DFT results

With r2SCAN, we obtain for Ge2ON2 (C2/c) a V/N of 14.7 Å^3/atom. In experiments on Ge2ON2 (Cmc21), the volume is 13.68 Å³/atom (diffraction).
Calculations on Bi2CoTe5 (P-1) with r2SCAN+rVV10 yield a V/N of 31.4 Å^3/atom.
Calculations on intermetallic PuCuHg (P-62m) with r2SCAN yield a V/N of 21.4 Å^3/atom.
With PBEsol, we obtain for Fe3AgAl2B3 (Cmcm) a V/N of 10.1 Å^3/atom.
With r2SCAN, we obtain for zirconium gallium antimonide (Zr5Ga2Sb2) (Cmce) a V/N of 21.6 Å^3/atom.
With r2SCAN+rVV10, we obtain for MgCN2 (R-3m) (nonmagnetic calculation) a V/N of 10.7 Å^3/atom.
With r2SCAN+rVV10, we obtain for AgGeSb2 (P63/mmc) a V/N of 23.7 Å^3/atom.
Calculations on yttrium titanium nitride (Y2Ti3N6) (C2/m) with r2SCAN yield a V/N of 12.2 Å^3/atom.
With r2SCAN, we obtain for titanium iron carbide (Ti4FeC3) (Pmma) (nonmagnetic calculation) a V/N of 11.3 Å^3/atom.
Calculations on silver mercury chloride (AgHgCl4) (P2_1/c) with r2SCAN+rVV10 yield a V/N of 25.4 Å^3/atom.
Calculations on Al2BN3 (P21) (no spin) with r2SCAN yield a V/N of 9.6 Å^3/atom.
With r2SCAN, we obtain for yttrium manganese iron oxide (Y4MnFe3O12) (Pc) a V/N of 11.2 Å^3/atom.
With r2SCAN, we obtain for intermetallic Ru2FeAl (P4/mmm) a V/N of 13.1 Å^3/atom.
Calculations on Sr12Pb4Po3Te13 (R3m) (nonmagnetic calculation) with r2SCAN+rVV10 yield a V/N of 37.1 Å^3/atom.
With r2SCAN+rVV10, we obtain for rhodium tungsten oxide (Rh2WO7) (P-1) a V/N of 10.7 Å^3/atom.
Calculations on calcium lead manganese oxide (CaPbMn2O6) (Pmc2_1) with r2SCAN+U yield a V/N of 11.0 Å^3/atom.